Relaxed structures from a DFT study of Cr on Zr's site in Pb2ZrTiO6 (R3m)

They can include metastable forms and reference structures, such as a clean host or a free molecule. Learned potentials proposed many of the starting structures, and made any amorphous part.

A periodic cell (CrO36Pb12Ti6Zr5, charge +2), relaxed in r2SCAN with forces of up to 0.28 eV/Å left:
60
Lattice="5.7339 -6.621 -4.7477 -2.867 8.2762 -4.7477 5.7339 6.621 4.7477" pbc="T T T"
O 3.01 0.143 -7.57
O 1.685 2.501 -7.601
Ti 2.727 1.568 -6.191
O 5.595 -1.624 -5.321
O 4.345 0.927 -5.335
O 3.016 3.301 -5.333
O 1.457 5.751 -5.34
O 4.317 5.785 -5.309
O 7.12 5.772 -5.282
Pb 5.497 3.232 -4.88
Pb 3.011 -1.745 -4.824
Zr 5.786 -0.002 -3.872
Zr 2.797 4.936 -3.895
Zr 8.543 5.055 -3.924
O -1.119 9.123 -3.15
O 7.211 -1.022 -2.872
O 4.197 -0.885 -2.887
O 1.288 4.07 -2.854
O 2.898 6.733 -2.886
O 1.44 9.207 -2.949
O 5.578 1.732 -2.764
O 4.354 4.141 -2.82
O 4.217 9.042 -2.831
O 7.121 4.096 -2.721
Pb 5.8 -3.29 -2.465
Pb 8.802 1.829 -2.542
Pb 5.479 6.445 -2.508
Pb -0.136 6.64 -2.456
Pb 2.922 1.602 -2.371
Ti 5.878 3.315 -1.571
Ti 2.926 -1.621 -1.491
Ti 0.023 3.329 -1.509
Ti 8.63 -1.565 -1.442
Ti 2.923 8.24 -1.428
O 2.883 -0.007 -0.554
O 9.907 2.552 -0.556
O 1.411 7.473 -0.573
O 8.529 -0.009 -0.504
O 1.292 2.459 -0.528
O 5.566 4.908 -0.516
O 4.244 7.37 -0.507
O 7.15 7.433 -0.474
O 2.91 9.889 -0.527
O 4.35 12.356 -0.512
O 3.994 2.362 -0.379
O 7.021 2.444 -0.428
Pb 0.28 0.186 -0.152
Pb 5.902 -0.009 -0.111
Pb 2.958 4.901 -0.092
Pb 5.576 10.016 -0.063
Zr 8.676 1.612 0.924
Zr 5.742 6.566 0.912
Cr 3.098 1.699 0.991
O 2.876 3.12 1.813
O 4.29 10.661 1.844
O 8.547 3.381 1.896
O 4.161 5.622 1.875
O 7.172 5.696 1.993
O 5.553 8.301 1.951
Pb 5.984 3.364 2.233

A periodic cell (CrO78Pb26Ti13Zr12, charge +2), relaxed in r2SCAN with forces of up to 0.10 eV/Å left:
130
Lattice="11.4679 -3.3105 4.7477 8.6009 1.6552 -9.4954 2.867 8.2762 9.4954" pbc="T T T"
O 10.009 2.404 -7.592
Ti 8.581 1.655 -6.225
O 10.033 0.826 -5.293
O 7.141 0.856 -5.314
O 8.667 3.303 -5.308
O 12.904 0.867 -5.237
Pb 11.271 3.318 -4.835
Zr 17.232 0.019 -3.903
Zr 11.441 0.007 -3.827
Zr 8.565 4.979 -3.841
O 12.979 -0.897 -2.871
O 15.698 -0.852 -2.866
O 18.736 -0.892 -2.875
O 17.121 1.747 -2.861
O 7.032 4.095 -2.867
O 5.661 1.735 -2.842
O 11.336 1.721 -2.756
O 10.066 4.043 -2.83
O 12.828 4.055 -2.839
Pb 14.502 1.596 -2.458
Pb 11.456 6.746 -2.453
Pb 8.59 1.634 -2.328
Ti 11.608 3.375 -1.615
Ti 14.305 -1.662 -1.489
Ti 5.752 3.345 -1.477
Ti 17.215 3.332 -1.482
O 8.575 -0.061 -0.576
O 14.268 0.01 -0.569
O 18.632 2.445 -0.57
O 4.264 2.488 -0.574
O 7.096 2.483 -0.555
O 15.735 2.474 -0.558
O 11.389 4.929 -0.559
O 12.88 7.436 -0.567
O 2.858 -0.024 -0.544
O 12.795 2.458 -0.508
O 17.198 4.946 -0.521
O 10.003 7.417 -0.545
O 9.734 2.352 -0.372
Pb 11.582 0.019 -0.125
Pb 5.98 0.149 -0.126
Pb 8.648 5.039 -0.13
Pb 17.151 0.022 -0.016
Pb 14.425 5.041 -0.029
Zr 2.948 1.607 0.902
Zr 14.316 1.69 0.886
Zr 11.443 6.583 0.869
Cr 8.786 1.78 0.993
O 7.408 0.944 1.577
O 9.963 0.953 1.804
O 8.633 3.198 1.826
O 7.285 5.626 1.848
O 5.866 -1.453 1.881
O 11.351 -1.477 1.859
O 15.79 0.744 1.864
O 12.737 0.795 1.857
O 4.561 0.873 1.887
O 2.892 3.38 1.886
O 14.33 3.422 1.922
O 20.046 3.399 1.907
O 9.941 5.633 1.852
O 13.005 5.791 1.89
O 15.709 5.764 1.898
O 18.718 5.759 1.891
O 11.521 8.345 1.89
Pb 14.519 -1.673 2.288
Pb 8.606 -1.608 2.303
Pb 5.714 3.289 2.3
Pb 11.59 3.357 2.319
Pb 17.196 3.38 2.317
Pb 14.128 8.179 2.297
Pb 8.554 8.439 2.299
Ti 5.641 -0.047 3.307
Ti 11.581 -0.048 3.295
Ti 14.364 4.972 3.284
Ti 20.058 4.989 3.255
Ti 8.61 5.057 3.294
O 7.209 -0.763 4.146
O 5.865 1.661 4.147
O 11.484 1.653 4.146
O 10.029 -0.775 4.161
O 12.897 -0.85 4.24
O 17.144 1.687 4.178
O 4.314 4.103 4.175
O 7.195 4.14 4.177
O 10.031 4.13 4.159
O 18.646 4.119 4.198
O 12.908 4.162 4.198
O 15.798 4.194 4.226
O 8.6 6.643 4.187
O 14.326 6.645 4.191
O 20.06 6.632 4.18
Pb 8.554 1.629 4.694
Pb 14.383 1.619 4.744
Pb 5.676 6.614 4.744
Pb 11.491 6.557 4.746
Pb 17.171 6.577 4.743
Zr 5.767 3.308 5.593
Zr 11.447 3.26 5.617
Zr 8.613 8.274 5.639
Zr 17.232 3.281 5.66
O 15.69 2.428 6.645
O 11.456 5.021 6.605
O 5.716 5.057 6.603
O 12.827 7.33 6.645
O 4.351 7.39 6.645
O 7.062 7.417 6.636
O 10.102 7.37 6.635
O 9.95 2.396 6.658
O 12.978 2.41 6.656
O 7.252 2.454 6.653
O 17.255 5.053 6.653
Pb 11.5 0.029 7.075
Pb 14.272 4.911 7.061
Pb 8.609 4.954 7.074
Ti 14.34 1.648 8.022
Ti 5.74 6.623 8.01
Ti 11.476 6.61 8.012
O 7.133 5.728 8.937
O 10.018 5.739 8.921
O 12.873 5.699 8.932
O 18.629 5.826 8.937
O 12.927 0.772 8.955
O 14.37 3.286 8.967
O 15.734 5.835 8.95
Pb 11.435 3.367 9.465
Pb 2.941 8.26 9.489
Zr 14.321 5.011 10.399
Zr 8.611 5.056 10.404
O 12.837 4.055 11.399

A periodic cell (CrO36Pb12Ti6Zr5, charge +1, atomic moments summing to 0.9 μB), relaxed in r2SCAN with forces of up to 0.17 eV/Å left:
60
Lattice="5.7339 -6.621 -4.7477 -2.867 8.2762 -4.7477 5.7339 6.621 4.7477" pbc="T T T"
O 4.431 2.39 -7.694
O 1.612 2.528 -7.612
Ti 2.799 1.609 -6.193
O 7.096 5.657 -5.368
O 5.677 -1.673 -5.287
O 4.27 0.772 -5.302
O 2.905 3.301 -5.31
O 4.339 5.71 -5.338
O 1.442 5.843 -5.302
Pb 2.951 -1.573 -4.835
Pb 5.732 3.361 -4.817
Zr 5.797 -0.005 -3.854
Zr 2.844 4.958 -3.885
Zr 8.592 5.046 -3.935
O 7.262 -1.038 -2.87
O 7.116 4.093 -2.865
O 2.858 6.752 -2.888
O 8.577 6.758 -2.861
O 1.372 9.084 -2.944
O 4.157 9.113 -2.857
O 4.219 -0.806 -2.822
O 5.731 1.75 -2.842
O 1.329 4.078 -2.846
O 4.401 4.168 -2.833
Pb 8.646 1.951 -2.499
Pb 5.801 -3.338 -2.448
Pb 2.898 1.593 -2.382
Pb 5.705 6.438 -2.444
Pb -0.003 6.673 -2.429
Ti 2.866 -1.765 -1.581
Ti 8.587 -1.547 -1.451
Ti 0.023 3.299 -1.469
Ti 5.737 3.26 -1.473
Ti 2.923 8.206 -1.462
O 10.002 2.483 -0.555
O 5.75 4.974 -0.551
O 1.421 7.429 -0.578
O 2.851 9.9 -0.572
O 8.609 -0.047 -0.464
O 1.364 2.423 -0.517
O 4.343 2.473 -0.51
O 7.185 2.485 -0.54
O 4.288 7.422 -0.528
O 7.165 7.448 -0.513
O 4.326 12.463 -0.532
O 2.902 0.221 -0.427
Pb 5.639 0.036 -0.059
Pb 0.095 0.154 -0.058
Pb 2.887 4.778 -0.086
Pb 5.705 9.893 0.011
Cr 2.88 1.493 0.904
Zr 8.604 1.635 0.891
Zr 5.708 6.55 0.933
O 2.854 3.055 1.6
O 8.613 3.434 1.921
O 4.208 5.546 1.876
O 5.659 8.34 1.889
O 4.297 10.652 1.864
O 7.288 5.832 1.956
Pb 5.605 3.173 2.259
